## Hf2RhCu3 (P4mm), at 8 GPa
r2SCAN results
volume: 14.5 Å³ per atom

## TiRu2RhAl2 (Cmmm)
PBEsol results
longitudinal speed of sound in a polycrystal: 6.697 km/s
transverse speed of sound in a polycrystal: 3.694 km/s
elastic Debye temperature: 514.8 K

## Rb$_{2}$TeO$_{4}$ (I4/mmm)
r2SCAN results
electron effective mass: 0.69 electron masses

## Ti$_{3}$Si$_{4}$C$_{7}$ (R3m), +2% biaxial strain in the (10-10) plane
r2SCAN results
lowest optical phonon at the zone centre (negative if imaginary): 50.83 cm⁻¹
mean electronic relative permittivity: 11.17
long-wavelength refractive index (mean over directions): 3.343

## ordered InAs$_{0.5}$Sb$_{0.5}$ (Pmm2)
PET-OMAD-S (machine-learned potential) results
elastic Debye temperature: 201.3 K

## MgSc$_{2}$Pd$_{3}$ (P4/mmm), +3.6% uniaxial strain along [110], other dimensions held
r2SCAN results
mean distance to the nearest neighbour: 2.810 Å
shortest distance from Mg to its first shell of neighbours: 2.807 Å
longest distance from Mg to its first shell of neighbours: 3.335 Å

## MgScNO (P4/mmm), +2.4% uniaxial strain along [001], other dimensions held
PET-MAD-S 1.6 (machine-learned potential) results
energy relative to the unstrained cell: 5.738 meV/atom
uniaxial stress, positive in tension: 7.015 GPa

## chalcopyrite CuInSe$_{2}$ (I$\bar{4}$2d), +2.4% biaxial strain in the (110) plane
N12 results
volume: 25.0 Å³ per atom
experiment: unstrained CuInSe2 (I-42d): volume = 24.29 Å³/atom (diffraction)

## Sn$_{3}$N$_{4}$ (R$\bar{3}$m)
r2SCAN results
density: 7.435 g/cm³
mean distance to the nearest neighbour: 2.122 Å
lattice constant a: 3.306 Å
lattice constant c: 29.17 Å
mean distance from the Sn site to its first shell of neighbours: 2.205 Å
experiment: Sn3N4 (γ, spinel, Fd-3m): density = 7.42 g/cm³

## Ni$_{5}$In (C2/m)
HSE06 results
remark: doubtful: the cell isn't fully relaxed
density of states within about 0.2 eV of the Fermi level: 0.284 states/eV per atom
spin polarisation near the Fermi level: -10.64 %
largest spin moment on one atom: 0.933 μB

## MgHgPb$_{2}$P$_{4}$ (I$\bar{4}$)
r2SCAN results
volume: 26.7 Å³ per atom

## SrAl$_{2}$C$_{2}$ (P$\bar{3}$m1), +0.5% biaxial strain in the (0001) plane
LAK results
energy relative to the unstrained cell: 0.610 meV/atom
mean in-plane stress, positive in tension: 1.488 GPa

## In$_{2}$SnI$_{4}$ (C2/m)
PBEsol results
remark: doubtful: the cell's symmetry or starting geometry may have kept it from a lower structure
calculated smallest direct gap: 1.587 eV

## Ba$_{2}$AsI (R$\bar{3}$m)
PBEsol results
formation energy: -1.57 eV per atom

## Ru$_{2}$AlSn (P4/mmm)
r2SCAN results
bulk modulus: 216 GPa

## NaLi$_{2}$Ce$_{3}$S$_{6}$ (C2/m)
HSE06 results
calculated band gap: 2.74 eV